First-principles data

YB₂C in Pbam, #55 was studied in r2SCAN+D3(BJ), where its density of electronic states g(E) within roughly 0.4 eV on either side of the Fermi level equals 0.188 states/eV per atom.
Within DFT (LDA), an Ir-on-Mg substitution (Ir(Mg)) in dimagnesium silicide in Fm3̄m, #225 (1 of 32 replaced) (remark: doubtful) is found to have a total spin moment per cell of 0.002 Bohr magnetons and a largest local spin magnetic moment μ_spin of 0.001 Bohr magnetons.
An Ag-on-Nb substitution (Ag(Nb)) in beta-niobium subcarbide (1 of 18 replaced) was studied in DFT (r2SCAN), where its energy of substitution equals 3.45 eV.
Within DFT-PBEsol, a neutral Au vacancy in ZrRhPdAu in Pmmm (32-atom cell) (remark: doubtful: the average over energy may be far from the value at the Fermi level itself, and can even change the other way) is found to have a density of electronic states g(E) within roughly 0.4 eV on either side of the Fermi level of 0.142 states/eV per atom.
Within r2SCAN+rVV10, the (010) surface of Pb4SnS5 in C2/m (4.1 Å film) is found to have an electron affinity of 3.06 eV.
A Sb-on-Ge substitution (Sb(Ge)) (site 1 of 3) in Ge₅Te₆ in C2/m, #12 (1 of 15 replaced) was studied in SevenNet-0 (machine-learned potential), where its energy of substitution equals -0.08 eV.
Within MACE-MPA-0 (machine-learned potential), ordered LaZnSi₀.₂₅Ge₀.₇₅ in C2, #5 is found to have a shear sound speed (polycrystalline) of 2.709 km s⁻¹ and a θD from elastic constants of 312.9 K.
Within revM11, potassium chromite in C2/m, #12 is found to have a theoretical width of the largest electronic gap close to EF of 10.81 eV, a theoretical ε(lowest unoccupied) − ε(highest occupied) of 10.81 eV and a largest local spin magnetic moment μ_spin of 2.943 Bohr magnetons.
The (110) facet of PtSnO₄ in I4₁md, #109 (thickness t = 4.6 Å) was studied in HISS+SOC, where its theoretical minimum direct energy gap equals 2.942 eV.
Al₂GaCu₅ in I4/mmm, #139 was studied in DFT (r2SCAN), where its lattice parameter a equals 4.191 angstrom, its c equals 11.38 angstrom, its crystallographic density Dx equals 7.335 g/cm3, its mean NN distance equals 2.514 angstrom and its minimum distance between any two atoms equals 2.508 angstrom.
Within hybrid DFT (HSE06), the (110) facet of Bi₃LiO₄At₂ in Amm2, #38 (thickness t = 5.9 Å) is found to have a theoretical minimum direct energy gap of 2.162 eV.
The (110) facet of InPdPtZr in F4̄3m, #216 (thickness t = 9.3 Å) was studied in DFT (r2SCAN), where its mean NN distance equals 2.750 angstrom, its film thickness (nucleus to nucleus) equals 7.250 angstrom and its minimum distance between any two atoms equals 2.713 angstrom.
Within r2SCAN+SOC, the (100) facet of Ir₂Nb₂Mg in P4/mbm, #127 (thickness t = 11.5 Å) is found to have a density of electronic states g(E) within roughly 0.2 eV on either side of the Fermi level of 0.910 states/eV per atom.
Within DFT-PBEsol, the (101) facet of NiIr₂O₆ in P4₂/mnm, #136 (thickness t = 8.0 Å) is found to have a net magnetization of 0.06 μB per atom.
Within r2SCAN+SOC, a neutral Pd vacancy in Pd2Te3 in R-3m (35-atom cell) is found to have a density of electronic states g(E) within roughly 0.4 eV on either side of the Fermi level of 0.530 states/eV per atom.
Within GAM, a neutral Fe vacancy in MnFe2CoNi8 in P4/mmm (48-atom cell) is found to have a density of electronic states g(E) within roughly 0.4 eV on either side of the Fermi level of 0.891 states/eV per atom, a spin polarisation in the vicinity of the Fermi level of -64.74 %, a total spin moment per cell of 62.37 Bohr magnetons and a largest local spin magnetic moment μ_spin of 3.523 Bohr magnetons.
Within MN12-SX, ZrTe2S in P21/m is found to have a theoretical VBM–CBM gap of 0.00 eV.
Ti₆BP₂ in P6̄2m, #189 was studied in PET-OMat-S (machine-learned potential), where its formation energy from the elements equals -0.91 eV/atom.
Be substituting for Zn in kesterite Cu2ZnGeS4 in I-4 (1 in 4) was studied in DFT (r2SCAN), where its lattice parameter a equals 5.283 angstrom, its c equals 10.42 angstrom, its average distance from the dopant site to its 4 nearest neighbors equals 2.146 angstrom and its relative change in volume per atom equals -1.894 %.
AlFe₂Ti in Fm3̄m, #225 was studied in DFT-PBEsol, where its net magnetization equals 0.23 μB per atom. Experimentally, AlFe2Ti (phase not stated) has a saturation moment per atom of 0.0275 μB (4.2 K).
Within DFT (LDA), a neutral Mg-site vacancy (V(Mg)) (next to 3 S and 1 Se) in ordered Mg₀.₅Cd₀.₅S₀.₇₅Se₀.₂₅ in R3m, #160 (supercell size: 32 atoms, reference: pure elements) (remark: doubtful: it includes the strain energy of another functional's geometry) is found to have a defect formation energy of 5.57 eV.
Within r2SCAN+rVV10, a neutral Co-site vacancy (V(Co)) in Heusler AlCo₂Hf (32-atom supercell) (remark: doubtful) is found to have a density of electronic states g(E) within roughly 0.4 eV on either side of the Fermi level of 0.369 states/eV per atom, a spin polarisation in the vicinity of the Fermi level of 48.29 %, a total spin moment per cell of 5.555 Bohr magnetons and a largest local spin magnetic moment μ_spin of 1.071 Bohr magnetons.
MnAl in Pm-3m was studied in PBEsol+DMFT, where its largest local d moment surviving at long times in the paramagnet equals 2.483 Bohr magnetons and its largest instantaneous d-electron local moment equals 2.916 Bohr magnetons.
Within PET-OMat-S (machine-learned potential), neutral interstitial Se (Seᵢ) in ordered Hg₀.₃₇₅Zn₀.₆₂₅S₀.₆₂₅Se₀.₃₇₅ in P3m1, #156 (supercell size: 48 atoms, reference: pure elements) is found to have a defect formation energy of 1.16 eV.
MoWMnAl in F-43m was studied in PBEsol+DMFT, where its largest local d moment surviving at long times in the paramagnet equals 2.115 Bohr magnetons and its largest instantaneous d-electron local moment equals 2.767 Bohr magnetons.
Within DFT (r2SCAN), neutral antisite Ti on the Zr sublattice (Ti(Zr)) in ordered Zr₀.₅Ti₀.₅PdCuAl in P4̄m2, #115 (32-atom supercell) is found to have a density of electronic states g(E) within roughly 0.4 eV on either side of the Fermi level of 0.447 states/eV per atom.
Within DFT (r2SCAN), HfRh6Al5 in Cmmm is found to have a lattice parameter a of 4.246 angstrom, a lattice constant b of 12.73 angstrom, a c of 6.190 angstrom, a crystallographic density Dx of 9.236 g/cm3, a mean NN distance of 2.590 angstrom and a minimum distance between any two atoms of 2.577 angstrom.
Within DFT-PBEsol, the (11-20) surface of SrPtPdO6 in P312 (10.4 Å film) is found to have a density of electronic states g(E) within roughly 0.2 eV on either side of the Fermi level of 0.944 states/eV per atom.
Within hybrid DFT (HSE06), the (010) facet of lead hafnium oxide in P2₁/m, #11 (thickness t = 5.1 Å) is found to have a theoretical VBM–CBM gap of 4.41 eV. In experiments on bulk PbHfO3 (perovskite, Pbam), the band gap is 3.4 eV (optical measurement).
Within hybrid DFT (HSE06), a freestanding sheet of ScSb₃Se₄Te₂ in Cm, #8 (number of layers: 1) (remark: doubtful) is found to have an E_vac − E_VBM of 5.94 eV.
A Zn-on-Al substitution (Zn(Al)) in Al₄CuNi₃ in Im3̄m, #229 (1 of 16 replaced) was studied in DFT-PBEsol, where its energy of substitution equals 0.66 eV.
Within DFT-PBEsol, Zn substituting for Sn in Fe3Sn in P63/mmc (1 in 6) is found to have a lattice parameter a of 5.307 angstrom, a c of 4.230 angstrom, an average distance from the dopant site to its 12 nearest neighbors of 2.622 angstrom and a relative change in volume per atom of -2.198 %.